Calculated properties

We ran DFT-r2SCAN on ordered Li<sub>2</sub>SiSe<sub>0.5</sub>S<sub>2.5</sub> [#8] and found that its compression modulus is 38 GPa.
We ran DFT (LDA) on a sheet of NiSe [#164] (1-layer) and found that its cleavage energy is 0.27 J/m^2.
When a sheet of SiTe [#166] (3-layer slab) is calculated with DFT-HSE06, the DOS near E<sub>F</sub> (about ±0.2 eV) is 0.100 states/eV per atom.
When a sheet of ordered MoS<sub>0.5</sub>Te<sub>1.5</sub> [#12] (1-layer) is calculated with DFT-r2SCAN (remark: doubtful: it includes the strain energy of another functional's geometry), the formation energy per atom is -0.43 eV atom⁻¹.
When Pt [#139] is calculated with SevenNet-l3i5 (machine-learned potential), the mean atomic volume is 16.0 Å3/atom. When Pt (Fm-3m) is measured, the volume is 15.09 Å³/atom (diffraction).
We ran MACE-MPA-0 (machine-learned potential) on Bi<sub>2</sub>MnZr<sub>3</sub>Sc<sub>3</sub> [#189] and found that its compression modulus is 63 GPa.
When Cu<sub>6</sub>Pt<sub>3</sub>NiSc<sub>6</sub> [#174] is calculated with DFT-PBEsol, the DOS near E<sub>F</sub> (about ±0.4 eV) is 0.698 states/eV per atom and the mixing energy relative to Sc<sub>3</sub>Ni<sub>2</sub>Cu<sub>3</sub> and Sc<sub>3</sub>Pt<sub>2</sub>Cu<sub>3</sub> in the P-62m structure is 4.890 meV per atom.
When Pb4Sn3S4Se3 [Cm] is calculated with DFT-r2SCAN (remark: doubtful: the k-points may have missed a band edge, or a crossing of bands), the calculated largest gap near E<sub>F</sub> is 0.243 eV and the calculated energy of the lowest unoccupied state relative to the highest occupied state is 0.243 eV.
When Cd substituting for Y (site 2 of 2) in YSi3 [I4/mmm] (1 in 8) is calculated with DFT-r2SCAN (remark: doubtful), the substitutional energy is 3.39 eV.
When ordered ZnAs<sub>0.25</sub>P<sub>1.75</sub> [#1] is calculated with DFT-PBEsol, the lowest photon energy hν with α ≥ 10 μm⁻¹ is 2.112 eV, the optical reflectance for 589 nm light is 38.07 %, the 589 nm refractive index is 4.168, the Im(ñ) at 589 nm is 0.458, the 193 nm refractive index is 1.540 and the Im(ñ) at 193 nm is 2.683.
When Ca2Ag3AuGe2S8 [P2] is calculated with PET-OMAD-S (machine-learned potential), the formation energy per atom is -0.69 eV atom⁻¹.
We ran DFT-HSE06 on the TaScO<sub>4</sub>(100) surface [#31] (slab thickness = 5.9 Å) and found that its calculated smallest valence-to-conduction band gap at the same k-point is 5.851 eV.
When the In<sub>2</sub>SbTe(110) surface [#123] (slab thickness = 6.1 Å) is calculated with DFT-r2SCAN, the DOS near E<sub>F</sub> (about ±0.2 eV) is 0.329 states/eV per atom.
We ran DFT-PBEsol on a (100) film of Mn3Ga2Al2 (about 8 Å thick (on the ordered crystal's own axes)) and found that its net magnetic moment μ is 1.03 μB/atom.
When SnPtS3Te [Cm] is calculated with rVV10, the DOS near E<sub>F</sub> (about ±0.4 eV) is 0.232 states/eV per atom.
We ran DFT-PBEsol on HgPo [#152] and found that its lowest optical phonon frequency at Γ (imaginary shown as negative) is 20.73 cm^-1.